DFT results

Q: What does DFT-PBEsol give for Zr6FeTeS [P-6]?
A: The formation energy is -0.7 eV per atom.

Task: estimate the HSE06@PBE result for the (001) facet of stishovite (SiO2) (4.0 Å film).
Answer: calculated band gap 3.8 eV
Experiment gives bulk SiO2 (P42/mnm) an optical gap of 8.75 eV (single crystal, 290 K, optical absorption threshold).

Task: estimate the DFT-PBEsol result for Li3Ag3Cl5Br [No. 156].
Answer: calculated widest gap near the Fermi level 1.410 eV and calculated gap between filled and empty levels 1.410 eV

Q: What does DFT-r2SCAN give for a slab model of the (110) surface of IrCoAl2 (about 8 Å thick, with Ag for the outermost Al)?
A: The magnetic moment is 0.4 μB per atom.

Task: estimate the DFT-HSE06 result for Si4C3Ge [No. 186].
Answer: calculated widest gap near the Fermi level 0.651 eV and calculated gap between filled and empty levels 0.651 eV

Q: What does PET-OMat-S (machine-learned potential) give for N substituting for C (next to 3 Nb and 3 Ti) in TiNb3Al2C2 [P3m1] (1 in 8)?
A: The substitution energy is -1.5 eV.

Q: What does PW91 give for the (100) surface of FeMoSi2 [P21] (14.0 Å film)?
A: The magnetic moment is 0.3 μB per atom.

Task: estimate the DFT-PBEsol result for a ZrSe2(100) slab [No. 29] (10.0 Å film).
Answer: electron affinity 3.3 eV
Experiment gives ZrSe2 (P-3m1) an electron affinity of 5.02 eV ((001) face, photoemission threshold minus known band gap).